Simulation summary

Calculations on LiBa<sub>3</sub>P (space group P-6m2) with r²SCAN yield a volume of 42.9 Å³ per atom.
With PBE, we obtain for NbSeS (space group R3m) (nonmagnetic calculation) a volume of 23.0 Å³ per atom.
Calculations on ZnGa<sub>2</sub>HfN<sub>4</sub> (space group P3m1) with HSE06 yield a volume of 11.8 Å³ per atom.
With r²SCAN, we obtain for KCuS (space group Pnma) a volume of 29.4 Å³ per atom.
Calculations on SrLu<sub>11</sub>Ir<sub>12</sub> (space group P4/mmm) with r²SCAN yield a volume of 18.9 Å³ per atom.
Calculations on ThTcSi (space group Pnma) with r²SCAN yield a volume of 19.5 Å³ per atom.
Calculations on RbTa<sub>2</sub>Se<sub>4</sub> (space group P-6m2) with PBE yield a volume of 26.9 Å³ per atom.
Calculations on Y2CoGe2 (space group C2/m) with r²SCAN yield a volume of 19.8 Å³ per atom.
Calculations on Mg<sub>2</sub>AlO<sub>2</sub>(BO<sub>3</sub>) (space group Pbam) with r²SCAN yield a volume of 8.9 Å³ per atom.
Calculations on CaUCoSi<sub>6</sub> (space group P4mm) with r²SCAN yield a volume of 16.6 Å³ per atom.
Calculations on NpGeS (space group Pmmn) with r²SCAN yield a volume of 21.6 Å³ per atom.
Calculations on Ba<sub>2</sub>CuNiN<sub>2</sub> (space group P-1) with r²SCAN yield a volume of 20.4 Å³ per atom.
Calculations on K<sub>3</sub>VO<sub>4</sub> (space group Pnma) (nonmagnetic calculation) with r²SCAN yield a volume of 17.3 Å³ per atom. In experiments on K3VO4 (I-42m), the volume is 17.82 Å³/atom (diffraction).
With r²SCAN, we obtain for CoRh3Ir2P3 (space group P4/nmm) a volume of 13.6 Å³ per atom.
With PBE, we obtain for Y2Zr4Mo9Re3 (space group P-3m1) a volume of 18.6 Å³ per atom.
Calculations on tetragonal LaBiOS<sub>2</sub> with r²SCAN+rVV10 yield a volume of 22.7 Å³ per atom.
With r²SCAN+rVV10, we obtain for ZrTe<sub>5</sub> (space group Cmcm) a volume of 33.9 Å³ per atom.
With r²SCAN+U, we obtain for Li<sub>3</sub>FeO<sub>4</sub> (space group Cmmm) a volume of 8.1 Å³ per atom.
Calculations on UAl<sub>4</sub> (space group Cmmm) with r²SCAN yield a volume of 18.8 Å³ per atom.
Calculations on Nb<sub>5</sub>Ge<sub>3</sub> (space group I4/mcm) with r²SCAN yield a volume of 16.7 Å³ per atom.
With r²SCAN, we obtain for Ba3SrAl8 (space group P4/mmm) a volume of 29.2 Å³ per atom.
With r²SCAN+rVV10, we obtain for antifluorite Na<sub>2</sub>Po a volume of 34.0 Å³ per atom.
Calculations on CaZnSi (space group P-6m2) with r²SCAN yield a volume of 21.2 Å³ per atom.
Calculations on ZrCl (space group R-3m) with r²SCAN+rVV10 yield a volume of 22.6 Å³ per atom. In experiments on it, the volume is 22.37 Å³/atom (diffraction).
Calculations on Pt<sub>5</sub>Ga (space group P6<sub>3</sub>/mcm) with r²SCAN yield a volume of 15.2 Å³ per atom.
With r²SCAN, we obtain for alpha-ZrSi (space group Pnma) a volume of 17.7 Å³ per atom. In the lab, it shows a volume of 17.41 Å³/atom (diffraction).
Calculations on FeNbO<sub>4</sub> (space group C2/m) with r²SCAN+U yield a volume of 12.8 Å³ per atom. In the lab, it shows a volume of 12.11 Å³/atom (diffraction).
Calculations on Ru<sub>2</sub>BeSi (space group Fm-3m) with r²SCAN yield a volume of 11.5 Å³ per atom.
Calculations on IrSn2 (space group Fm-3m) with r²SCAN+rVV10 yield a volume of 21.3 Å³ per atom. In experiments on it, the volume is 21.22 Å³/atom (diffraction).
With r²SCAN+rVV10, we obtain for Ba<sub>2</sub>CdCl<sub>2</sub>F<sub>4</sub> (space group Ccce) a volume of 19.6 Å³ per atom.
Calculations on TlPO<sub>4</sub> (space group Cmcm) with r²SCAN+rVV10 yield a volume of 12.9 Å³ per atom. In the lab, it shows a volume of 12.73 Å³/atom (diffraction).
Calculations on gamma-ZnCl<sub>2</sub> with rev-vdW-DF2 yield a volume of 24.1 Å³ per atom. In experiments on ZnCl2 (P21/c), the volume is 25.33 Å³/atom (diffraction).